HfZr2W3N6 (space group P3) / HSE06 hybrid DFT / calculated band gap 0.00 eV
distrontium cuprate (space group Immm) / HSE06 hybrid DFT (remark: doubtful: the cells may be in different spin or electronic states, so their differences needn't come from the stated change) / calculated band gap 0.00 eV [experiment: band gap 1.5 eV (single-chain cuprate)]
Ta5Nb2, (101)-cut slab, about 10 Å thick ({710} on the underlying cubic axes), with Ti for the outermost Ta / DFT (PBEsol) / mean distance to the nearest neighbour 2.744 Å / height between the outermost atoms 8.881 Å / distance from a replaced site to the nearest atom of the rest of the film 2.696 Å
In2Al3GaAs4Sb2 (space group P1) / DFT (PBEsol) (remark: doubtful: it relaxed to a cell whose proportions differ from the given one's by over 8%) / calculated band gap 0.55 eV
Mg2Cd5HgTe8 (space group Cm), Sb substituting for Te (site 4 of 6), 6.25% Sb / r2SCAN meta-GGA / lattice constant a 15.95 Å / lattice constant b 9.211 Å / lattice constant c 8.043 Å / mean distance from the doped site to its 4 nearest neighbours 2.786 Å / change in volume per atom -0.134 %
Mg3SiGe (space group Pmc21) / r2SCAN meta-GGA / formation energy -0.10 eV/atom
RhCoAl2 (space group Fm-3m) / r²SCAN+rVV10 / density of states within about 0.4 eV of the Fermi level 0.360 states/eV per atom
In4NAs3 (space group P21) / HSE06 hybrid DFT / calculated gap between filled and empty levels 0.021 eV
ordered InP0.25As0.25Sb0.5 (space group P3m1) / r2SCAN meta-GGA / lattice constant a 4.431 Å / lattice constant c 14.61 Å / density 5.404 g/cm³ / mean distance to the nearest neighbour 2.684 Å / shortest distance between two atoms 2.568 Å
MnCo8 (space group I4/mmm) / MEAM (force field) / bulk modulus 192 GPa
La6AgGa (space group I4/mmm) / PET-OMat-S (machine-learned potential) / elastic constant C44 27.24 GPa / Poisson's ratio (Hill average) 0.265 / longitudinal speed of sound in a polycrystal 2.873 km/s / transverse speed of sound in a polycrystal 1.624 km/s / elastic Debye temperature 169.3 K
YScO4 (010) surface (space group Cm), 3.5 Å film / HISS / ionization potential 6.51 eV